DFT results

Calculations on CaF2-type PtIn₂ (at the lattice parameters of PtSn₂) with PBEsol (remark: without LO-TO splitting) yield a highest optical phonon frequency at Γ of 126 cm⁻¹. With rSCAN, we obtain for CsSr₂AsI₂ (space group P6̄m2) a heat of formation of -1.64 eV atom⁻¹. With PBE, we obtain for TaSi7C8 (space group R3m) (+2.4% uniaxial strain along [0001], other dimensions held) a mean nearest-neighbor separation of 1.924 Å, a shortest C nearest-neighbour distance of 1.911 Å and a longest C–neighbour distance in the first coordination sphere of 2.058 Å. With LDA, we obtain for wurtzite gallium nitride a lowest zone-center optical phonon frequency (negative if imaginary) of 139.1 cm⁻¹. With optB88-vdW, we obtain for RuSi₂ (space group Fm3̄m) a density of electronic states g(E) within roughly 0.2 eV on either side of the Fermi level of 0.793 states/eV per atom and an avg. Fermi velocity v_F of 5.151 10⁵ m/s. Calculations on Bi2RuAlO6 (space group P4/mmm) with revPBE yield a net spin moment of 0.12 Bohr magnetons per atom. With PBEsol, we obtain for CoNiB (space group Fmmm) (-1.2% equibiaxial strain in (100)) a density of electronic states g(E) within roughly 0.2 eV on either side of the Fermi level of 0.795 states/eV per atom, a spin polarisation near the Fermi level of -18.02 %, a highest spin moment of any atom of 0.550 μ_B, an elastic strain energy of 4.287 meV per atom and a mean biaxial stress (tension positive) of -6.896 GPa. Calculations on ferroelectric orthorhombic zirconia (+3% equibiaxial strain in (100)) with PBE yield a longest O–neighbour distance in the first coordination sphere of 2.334 Å and an out-of-plane strain normal to (100) of -1.971 %. With MACE-MPA-0 (machine-learned potential), we obtain for Cu2SiO4 (space group I41/amd) (remark: doubtful: it relaxed to a cell whose proportions differ from the given one's by over 8%; without LO-TO splitting) a highest optical phonon frequency at Γ of 798 cm⁻¹. Calculations on a two-dimensional (2D) nanosheet of Nb₂MoWS₈ (under an in-plane biaxial strain of -0.5%) with LDA yield a conduction band minimum below the vacuum level of 6.11 eV. Calculations on ordered In₀.₇₅Ga₀.₂₅ (space group Cmmm) (P = 3 GPa) with PBEsol yield a density of electronic states g(E) within roughly 0.2 eV on either side of the Fermi level of 0.419 states/eV per atom. With PBEsol, we obtain for HfTiZr₂O₈ (space group P4̄2m) (-1% [001] uniaxial strain) an average lateral strain of 0.285 %. Calculations on carbon (space group Fmmm) (sheared by +1.5% between the [010] and [001] axes) with rVV10 yield a lowest zone-center optical phonon frequency (negative if imaginary) of 861.6 cm⁻¹. Calculations on Zr12MnCoTe4 (space group P-62m) (+3% biaxial strain in the (0001) plane) with LDA yield a cell length a of 7.910 Å, a c of 6.911 Å, a calculated density of 7.622 g cm⁻³, a mean nearest-neighbor separation of 2.786 Å, a shortest Mn nearest-neighbour distance of 2.560 Å and a longest Mn–neighbour distance in the first coordination sphere of 2.560 Å. Calculations on B3 magnesium oxide with CHGNet 0.3.0 (machine-learned potential) yield a volume per atom of 12.5 Å³/atom. Experiment gives MgO (Fm-3m) a volume of 9.35 Å³/atom (300 K, diffraction). Calculations on Sn3GeS2Se6 (space group P-3m1) with PBE+D3(BJ) yield a cell length a of 3.742 Å, a c of 23.69 Å, a calculated density of 5.587 g cm⁻³, a mean nearest-neighbor separation of 2.657 Å, a shortest Se nearest-neighbour distance of 2.615 Å and a longest Se–neighbour distance in the first coordination sphere of 2.706 Å.